* AlAsIn2P2 in Imm2: PBE volume 25.3 Å³ per atom
* RuBiFe2O6 in R3: PBEsol (remark: doubtful) volume 11.3 Å³ per atom
* HfNbTi2O8 in C222: PBEsol volume 12.4 Å³ per atom
* ordered Sc0.5In0.5Co3N in P4/mmm, -2% biaxial strain in the (001) plane: PBEsol volume 10.6 Å³ per atom
* Te-I, -4.5% uniaxial strain along [1-100]: PET-OMat-S+D3(BJ) (machine-learned potential) volume 32.5 Å³ per atom [experiment: unstrained Te (P3121): volume = 33.99 Å³/atom (diffraction)]
* rock salt CV in Fm-3m: PET-OMat-S (machine-learned potential) volume 9.0 Å³ per atom [experiment: volume = 9.14 Å³/atom (diffraction)]
* ordered Ge0.25Si0.75 in Pmn21: SevenNet-0 (machine-learned potential) volume 21.3 Å³ per atom
* CaIn2Si2 in P4mm, +1.5% uniaxial strain along [001]: PBEsol volume 27.3 Å³ per atom
* zinc blende Si0.5Ge0.5: PBEsol volume 21.3 Å³ per atom
* rock salt OSr, at 6 GPa: PBEsol volume 16.0 Å³ per atom [experiment: OSr (Fm-3m) at ambient pressure: volume = 17.19 Å³/atom (298 K, diffraction)]
* wurtzite CdS: LDA volume 24.4 Å³ per atom [experiment: volume = 25.12 Å³/atom (diffraction)]
* ordered Ga0.5Al0.5P in P3m1: LDA volume 20.1 Å³ per atom